DFT results

At the r2SCAN+rVV10 level, SrTaO3 (space group Imma) shows a V/N of 13.0 Å3/atom. According to HISS, Ti₆Cd₂Cu (space group Fmmm) ([010] axis strained uniaxially by +0.75%) has a V/N of 17.3 Å3/atom. At the MACE-MPA-0+D3(BJ) (machine-learned potential) level, CdHgZn₂S₄ (space group Cm) ([010] axis strained uniaxially by +0.75%) shows a V/N of 22.4 Å3/atom. According to PBEsol, SrRuIrSe₆ (space group P312) has a V/N of 22.6 Å3/atom. At the PET-OMat-S (machine-learned potential) level, MgS (magnesium sulfide) (space group Pmmn) shows a V/N of 24.9 Å3/atom. In experiments on MgS (Fm-3m), the volume is 17.61 Å³/atom (diffraction). According to rev-vdW-DF2, BaPbI (space group R-3m) has a V/N of 45.4 Å3/atom. At the PBEsol level, Ag₇Al (space group Fm-3m) shows a V/N of 16.5 Å3/atom. According to PBEsol, RbMgRhCl₆ (space group P312) has a V/N of 27.6 Å3/atom. According to PBEsol, AgInSe₂ (silver indium selenide) (space group R-3m) ([1-100] axis strained uniaxially by +0.75%) has a V/N of 21.7 Å3/atom. Experimentally, unstrained AgInSe2 (I-42d) has a volume of 27.27 Å³/atom (diffraction). According to rigid-ion Morse (force field), ZrGeO4 (space group I41/amd) (-1% biaxial strain in the (001) plane) has a V/N of 11.7 Å3/atom. Experiment gives unstrained ZrGeO4 (I41/a) a volume of 10.41 Å³/atom (diffraction). At the PBEsol level, MoSi2-type Ti2Pd (space group I4/mmm) (-1.5% biaxial strain in the (110) plane) shows a V/N of 15.3 Å3/atom. When unstrained Ti2Pd (I4/mmm) is measured, the volume is 16.00 Å³/atom (diffraction). According to LDA, Ga₈P₄As₃Sb (space group P3m1) has a V/N of 21.6 Å3/atom. According to PBEsol, MgPt₂In (space group I4/mmm) has a V/N of 16.3 Å3/atom. According to r2SCAN+D3(BJ)-ATM, ZrVP (space group I4/mmm) has a V/N of 15.3 Å3/atom. Measurements on ZrVP (Pnma) find a volume of 15.39 Å³/atom (diffraction). According to PBEsol, TiIr5P (space group P4/mmm) has a V/N of 14.2 Å3/atom. At the PET-OMat-S (machine-learned potential) level, Nb₃CrC₄ (space group Pm-3m) ((001) in-plane biaxial strain of +1%) shows a V/N of 11.1 Å3/atom. At the PET-MAD-S 1.6+D3(BJ) (machine-learned potential) level, KCsLiVTe₄ (space group I-4) shows a V/N of 37.4 Å3/atom. At the PET-OMat-S (machine-learned potential) level, Ti₂Ru₄AgAl₃ (space group P4mm) shows a V/N of 14.6 Å3/atom. At the LDA+U level, BVO₄ (space group I-4) shows a V/N of 13.2 Å3/atom. According to HSE12s, Au₂SnSb (space group R-3m) ((11-20) in-plane biaxial strain of +1.5%) has a V/N of 23.3 Å3/atom. According to SevenNet-l3i5 (machine-learned potential), RbHgAlF₆ (space group P312) has a V/N of 18.4 Å3/atom. According to PBEsol, TlCuHfSe3 (space group Cmcm) has a V/N of 22.6 Å3/atom. According to HSE06, Sc₃Ru₂Pt (space group P4/mmm) has a V/N of 16.6 Å3/atom. According to rVV10, Te₄As₃PI₄ (space group P3m1) ([1-100] axis strained uniaxially by +0.8%) has a V/N of 32.5 Å3/atom. According to PBEsol, ZnTe (zinc telluride) ((001) in-plane biaxial strain of -1.5%) has a V/N of 27.5 Å3/atom. As measured, unstrained ZnTe (F-43m) has a volume of 28.22 Å³/atom (diffraction). According to HSE06, SrIn₂I₄ (space group C2/m) has a V/N of 46.7 Å3/atom. At the OFR2 level, Ga₃Al₂N₄P (space group R3m) shows a V/N of 12.5 Å3/atom. At the PBEsol level, Ba₂TlTaO₆ (space group Fm-3m) ([001] axis strained uniaxially by +1.6%) shows a V/N of 14.9 Å3/atom. According to PET-OMAD-S (machine-learned potential), Ti₂RuZn (space group P4/mmm) ([001] axis strained uniaxially by -2%) has a V/N of 14.5 Å3/atom. At the PBEsol level, RuCu₂ (space group I4/mmm) shows a V/N of 12.1 Å3/atom. At the r2SCAN level, TaB2 (space group R-3m) shows a V/N of 10.5 Å3/atom. When TaB2 (P6/mmm) is measured, the volume is 8.93 Å³/atom (diffraction). At the r2SCAN level, BaLu₂O₄ (space group Fd-3m) shows a V/N of 16.7 Å3/atom.